formula	space group	case	method	volume [Å³/atom]	experiment
Zr3TiO8	Pmm2	-	PBE+U	11.3	-
monoclinic Al2As3BiGa2	Pm, #6	-	PET-OMat-S (machine-learned potential)	26.1	-
YSc2Ga2N5	Imm2	-	DFT-r2SCAN	11.4	-
hcp Al	-	-	DFT-r2SCAN	16.0	Al (Fm-3m): volume = 16.60 Å³/atom (diffraction)
tetragonal CdGePbS4	I-4, #82	-	DFT-PBEsol	27.2	-
trigonal Co2Ru	P-3m1, #164	-	DFT-PBE	12.1	-
cubic O4SiSn	F-43m, #216	5 GPa	PBE+SOC	21.8	-
cubic InN	F-43m, #216	-	DFT-r2SCAN	15.7	InN (P63mc): volume = 15.39 Å³/atom (diffraction)
rhombohedral Ge3Sn	R3m, #160	-	DFT-PBE	27.0	-
wurtzite MgO	P63mc	at 6 GPa	SCAN	10.5	MgO (Fm-3m) at ambient pressure: volume = 9.33 Å³/atom (298 K, diffraction)
cubic CoPt	Pm-3m, #221	4 GPa	PET-OMat-S (machine-learned potential)	13.3	CoPt (P4/mmm) at ambient pressure: volume = 13.34 Å³/atom (diffraction)
tetragonal Se4TiZr	P-4m2, #115	-	PET-OMAD-S (machine-learned potential)	22.0	Se4TiZr (P2/m): volume = 23.13 Å³/atom (diffraction)
tetragonal CeCu2GeSi	I4mm, #107	biaxially strained by -0.8% in the (100) plane	PET-OMat-S (machine-learned potential)	16.8	-
trigonal AsNPbV	P3m1, #156	-	PET-OMat-S (machine-learned potential)	19.0	-
MgCuO2	P-6m2	-	DFT-PBEsol	10.9	-
tetragonal N4Ta3W3	P4mm, #99	under uniaxial strain of -0.5% in the [110] direction	DFT-r2SCAN	11.7	-
monoclinic BrClH4MnO2	Cm, #8	under uniaxial strain of +0.5% in the [010] direction	DFT-PBE	15.3	-
C15 Al2Sc	-	-	PET-OMat-S (machine-learned potential)	18.2	-
Al2AsSb	R3m	+1% biaxial strain in the (11-20) plane	CHGNet 0.3.0 (machine-learned potential)	26.4	-
tetragonal Bi3In5	I4/mcm, #140	-	DFT-r2SCAN	28.9	-
PbTi2SnO6	P4/mmm	at 9 GPa	DFT-PBEsol	11.4	-
Hf2Ni2Al	P4/mbm	+0.8% biaxial strain in the (001) plane	DFT-PBE	16.2	-
cubic AlBiO6Sr2	Fm-3m, #225	-	DFT-PBEsol	12.5	-
rhombohedral AlCu2Pt	R3m, #160	-	PET-OMat-S (machine-learned potential)	13.4	-